| compound | symmetry | system | theory | remark | result | measured |
|---|---|---|---|---|---|---|
| Pt7Hf | C2/m | neutral Hf antisite on the Pt site (next to 12 Pt), 32-atom supercell, Pt-rich conditions | DFT-HSE06 | doubtful: it includes the strain energy of another functional's geometry | formation energy 1.11 eV | - |
| GaScMg | - | (110) slab, ≈9-Å-thick layer | BEEF-vdW | - | EA 3.90 eV | - |
| CsRbAuCl | R3m | - | DFT-PBEsol | without LO-TO splitting | top zone-centre optical mode 114 cm⁻¹ | - |
| spinel cobaltosic oxide | - | - | DFT-r2SCAN | doubtful: the moment doesn't fit the electron count, so bands are partly filled on this k-mesh | maximum atom-resolved spin moment 2.694 μ_B | ordered moment = 3.26 μB (for Co²⁺ on the tetrahedral site, at 4.2 K, by neutron diffraction) |
| Rb2LiVS4 | Fddd | - | CHGNet 0.3.0+D3(BJ) (machine-learned potential) | - | V/N 25.6 Å^3/atom | volume = 27.53 Å³/atom (diffraction) |
| YCaSeS | R3m | (11-20) slab, 9.9 Å thin film | DFT-PBEsol | - | density of states N(E) averaged over approximately EF ± 0.2 eV 0.459 states/eV per atom | - |
| Hf2Cr2C3 | C2/m | - | DFT-r2SCAN | - | ΘD (elastic) 554.1 K | - |
| Li2MgNi3H9 | P-3m1 | - | SevenNet-0 (machine-learned potential) | - | highest Γ-point phonon frequency of the simulation cell 1503 cm⁻¹; energy relative to the composition-weighted average of LiNiH3 and MgNiH3 in their Pm-3m forms -21.22 meV atom⁻¹ | - |
| Sc2Zn3Si | Fmmm | neutral Zn vacancy (site 2 of 2), 36-atom cell, from the pure elements | rev-vdW-DF2 | doubtful: it includes the strain energy of another functional's geometry | formation energy 1.24 eV | - |
| AgNiMg2 | Fm-3m | (110) slab, 6.7 Å thin film | HLE17 | - | calculated E_gap 0.00 eV | - |
| InI2 (indium(I) tetraiodoindate(III)) | Pnna | (001) slab, 5.5 Å thin film | DFT-HSE06 | - | EA 3.48 eV | - |
| KNaHgTe2 | I-4m2 | neutral K vacancy, 25-atom cell, from the pure elements | DFT-HSE06 | doubtful: it includes the strain energy of another functional's geometry | formation energy 3.11 eV | - |